Computed values

crystal	symmetry	system	theory	remark	result	lab value
Cu4In2Al2S6TeSe	P1	at 1 GPa	r2SCAN0	-	calculated electronic band gap 2.82 eV	-
B2 SrTe	-	at 2 GPa	LDA	doubtful: the gap is so narrow that the bands may be inverted	electron effective mass m* 0.35 m₀	-
Sc8AsP3S4	R-3m	-	MS0	doubtful: it includes the strain energy of another functional's geometry	E_form -1.82 eV/atom	-
Cu3AsS4	Pc	-	WC	-	mean density of states in a window of roughly ±0.4 eV centred on EF 0.619 states/eV per atom	-
Pb2ZrSnO6	Pm	+1.5% biaxial strain in the (001) plane, other dimensions held	r2SCAN	doubtful	energy relative to the unstrained structure 5.629 meV per atom	-
SrBi2O6	P-31m	+3% uniaxial strain along [11-20]	MACE-MPA-0+D3(BJ) (machine-learned potential)	-	volume per atom 16.4 Å³/atom	unstrained SrBi2O6 (P-31m): volume = 15.77 Å³/atom (diffraction)
Rh2RuAl4	R3m	-1% biaxial strain in the (0001) plane	r2SCAN	-	unit cell dimension a 2.789 Å; c lattice constant 44.22 Å; crystal density 6.939 g/cm^3; mean distance to the closest neighbouring atom 2.552 Å; shortest Al–neighbor distance in the first coordination shell 2.544 Å; maximum distance from Al to its first-shell neighbors 2.838 Å	-
Ru2RhAl3	P4/mmm	-	PBEsol	-	volume per atom 13.2 Å³/atom	-
zinc-blende ZnS	F-43m	-	PET-OMAD-S (machine-learned potential)	-	E_form -0.83 eV/atom	formation enthalpy = -205 kJ/mol (zincblende, 298 K)
LiIrGe2O6	R3	-	PBEsol	-	volume per atom 9.7 Å³/atom	-
Hf2Cu2GeSiSb2	P-4m2	-	r2SCAN-L	-	volume per atom 18.5 Å³/atom	-
RbBeSb	P63/mmc	-	PBEsol+D3	-	Debye temperature ΘD from the average sound velocity 255.0 K	-
PdPtSi2	Pmc21	-	PBEsol	-	bulk modulus 183 GPa	-
IrRhPb4	P4/mmm	-	PET-OMat-S (machine-learned potential)	-	GH 8.23 GPa; isotropic Young's modulus in the Voigt–Reuss–Hill (VRH) scheme 23.90 GPa; C11 93.85 GPa; C12 86.01 GPa; C13 68.72 GPa; C33 112.5 GPa	-
MnTe	F-43m	-	PBEsol+SOC	-	mean density of states in a window of roughly ±0.2 eV centred on EF 0.618 states/eV per atom; maximum local spin moment 4.251 μB; maximum absolute site-resolved orbital moment m_orb 0.031 μB	MnTe (NiAs type, P63/mmc): ordered moment = 5 μB (for Mn)
Pb3Mg2Se5	R-3m	-1% biaxial strain in the (11-20) plane	HSE06	-	unit cell dimension a 4.123 Å; c lattice constant 51.21 Å; crystal density 6.973 g/cm^3; mean distance to the closest neighbouring atom 2.889 Å; shortest Se–neighbor distance in the first coordination shell 2.757 Å; maximum distance from Se to its first-shell neighbors 3.056 Å	-
MnTaMoIr	F-43m	-	MS-B86bl	doubtful	E_form -0.28 eV/atom	-
Sr3Hg2P4	C2/m	+3% biaxial strain in the (010) plane	PET-OMat-S (machine-learned potential)	-	energy relative to the unstrained structure 11.47 meV per atom; average in-plane stress (tensile positive) 2.348 GPa	-
WOBr2I2	P-1	P-1 order with 57% unlike pairs	r2SCAN+rVV10	-	volume per atom 28.9 Å³/atom	-
Ni2In	Fd-3m	-	LDA	-	mean density of states in a window of roughly ±0.2 eV centred on EF 1.318 states/eV per atom	-
Cu2HfSSe2	C2/m	-1.2% uniaxial strain along [010]	BEEF-vdW	-	calculated electronic band gap 0.71 eV	-
Mo2ReS3Se3	Cm	-	LDA	doubtful: it includes the strain energy of another functional's geometry	E_form -0.69 eV/atom	-
Ca2Ir3Si	R-3m	-	HSE06	doubtful: it includes the strain energy of another functional's geometry	E_form -0.68 eV/atom	-
Ag5Sn2	P4/mmm	-	PBEsol	-	volume per atom 19.8 Å³/atom	-
InAlSe2	P4/mmm	-	LDA	-	volume per atom 21.9 Å³/atom	-
NbCoNi2Si5	Imm2	-	PET-OMat-S (machine-learned potential)	without LO-TO splitting	maximum zone-center phonon frequency (no LO-TO splitting) 378 1/cm	-
Sc4RhCu2In	R-3m	+3% shear strain between [0001] and [1-100]	r2SCAN	-	mean density of states in a window of roughly ±0.2 eV centred on EF 0.605 states/eV per atom; energy relative to the unstrained structure 1.979 meV per atom; σ_shear 1.175 GPa	-
Tl2Ag2SeS	Ima2	-	PBEsol	doubtful: the gap is so narrow that the bands may be inverted	electron effective mass m* 0.13 m₀	-
Pb2Sn2HgS5	Cm	+1% biaxial strain in the (001) plane	r2SCAN	-	calculated electronic band gap 0.74 eV	-
FeV2TeS5	Cm	-	rVV10	-	mean density of states in a window of roughly ±0.2 eV centred on EF 0.490 states/eV per atom; maximum local spin moment 2.209 μB	-
C8H8BrNO2	P21	+2.25% shear strain between [100] and [010]	rVV10	doubtful: the cell isn't fully relaxed	directionally averaged hole effective mass (harmonic mean) 8.776 m₀; energy relative to the unstrained structure 0.110 meV per atom; σ_shear 0.141 GPa	-
Ta8Ru3Zn	P4/mmm	at 12 GPa	r2SCAN	-	calculated electronic band gap 0.00 eV	-